DFT results

DFT (r2SCAN) gives CdCoO2 (Pmc21) (spins ferromagnetic) a density of states within about 0.4 eV of the Fermi level of 0.161 states/eV per atom, a spin polarisation near the Fermi level of -75.26 % and a largest spin moment on one atom of 2.640 μB. DFT (PBEsol) predicts that HfGe2SiO8 (C2/m) has a density of 6.853 g/cm³, a mean distance to the nearest neighbour of 1.847 Å, a lattice constant a of 8.787 Å, a lattice constant b of 5.911 Å, a lattice constant c of 4.479 Å and a β of the conventional cell of 91.60 °. revPBE predicts that ZrWSn2Se4S4 (C2/m) ((100) in-plane biaxial strain of +1.5%) has a volume of 27.8 Å³/atom. MACE-MPA-0 (machine-learned potential) predicts that β-FeB ((001) biaxial strain, ε∥ = +2%, ε⊥ = 0) has an energy relative to the unstrained cell of 10.71 meV/atom and a mean in-plane stress, positive in tension of 10.32 GPa. PW91 gives ZrTe2 (P-3m1) ((0001) in-plane biaxial strain of +1%) a calculated band gap of 0.00 eV. Experimentally, BN (hexagonal (h-BN), P63/mmc) has a smallest direct gap of 6.4 eV (film, 300 K, photocurrent spectroscopy). hybrid DFT (HSE06) gives h-BN (P63/mmc) a calculated smallest direct gap of 4.767 eV. GLLB-SC predicts that CdZnS2 (P63mc) (+2% biaxial strain in the (10-10) plane, other dimensions held) has a hole mass (harmonic mean over directions) of 0.522 m_e. DFT (PBEsol) predicts that orthorhombic La2TiO5 (+0.8% uniaxial deformation along [100]) has a calculated smallest direct gap of 3.556 eV.